Q: What does r2SCAN+rVV10 give for AlB₂N₃ [Cm, No. 8] (external pressure of 12 GPa)?
A: The volume per atom is 8.3 Å^3/atom.

Task: estimate the GGA-PBEsol result for ScBP₂ [Amm2, No. 38] (external pressure of 12 GPa).
Answer: cell length a 16.65 Å, b 5.096 Å, unit-cell parameter c 5.134 Å, ρ 3.590 g/cm³, average nearest-neighbor distance 2.011 Å and d_min(B–first shell) 1.812 Å

Q: What does r²SCAN give for Na2AgCoO3 [P-1]?
A: The magnetization M is 0.00 μ_B/atom.

Q: What does GGA-PBE give for Sr₃CdFe₂O₆ [C2/m, No. 12] (+1.6% (100) biaxial strain)?
A: The N(E) within ~0.4 eV of EF is 0.322 states/eV per atom, the spin polarization near the Fermi level is -54.05 %, the largest atomic spin magnetic moment is 3.027 μ_B, the strain-induced change in total energy is 4.351 meV per atom and the avg. in-plane stress (+ = tension) is 3.127 GPa.

Q: What does PET-OMat-S (machine-learned potential) give for CuAlCr₄S₈ [F-43m, No. 216] (-1% (111) biaxial strain)?
A: The volume per atom is 17.4 Å^3/atom.

Q: What does optB88-vdW give for WMoTe₄ [Cc, No. 9]?
A: The volume per atom is 26.9 Å^3/atom.

Q: What does DFT-LDA give for willemite-II silicon nitride [I-43d, No. 220] (-1% uniaxial strain parallel to [111])?
A: The strain-induced change in total energy is 1.609 meV per atom and the σ_uniaxial (tensile > 0) is -5.208 GPa.

Task: estimate the GGA-PBE result for lutetium nickel borocarbide (LuNi₂B₂C) [I4/mmm, No. 139] (-0.5% (110) biaxial strain).
Answer: cell length a 3.474 Å, unit-cell parameter c 10.48 Å, ρ 8.557 g/cm³, average nearest-neighbor distance 1.844 Å, d_min(C–first shell) 1.490 Å and longest C bond length in the first coordination shell 1.490 Å
Experimentally, unstrained LuNi2B2C (I4/mmm) has a = 3.464, c = 10.631 Å (diffraction).